tetragonal CHN was studied in HSE06+D3 (remark: without LO-TO splitting), where its highest-frequency Γ mode without LO–TO splitting equals 3207 cm-1.
Na$_{2}$H$_{16}$SO$_{12}$ in P-1 ((001) biaxial strain, ε = +0.75%) was studied in HSE06+D3, where its cell volume per atom equals 8 Å³ per atom. When unstrained Na2H16SO12 (P-1) is measured, the volume is 8.45 Å³/atom (293 K, diffraction).
famatinite-type Cu$_{3}$SbSe$_{4}$ ((110) biaxial strain, ε = -0.75%) was studied in BEEF-vdW, where its calculated VBM–CBM gap equals 0.0 eV. Measurements on unstrained Cu3SbSe4 (I-42m) find a band gap of 0.31 eV (298 K).
Y$_{2}$HgAl in P4/mmm (lattice parameters set to Y$_{2}$ZnAl values) was studied in PET-OMat-S (machine-learned potential), where its G$_{VRH}$ equals 36.19 GPa, its isotropic Young's modulus in the Voigt–Reuss–Hill (VRH) scheme equals 94.52 GPa, its C11 equals 101.5 GPa, its C12 equals 67.77 GPa, its C13 equals 71.76 GPa and its C33 equals 105.2 GPa.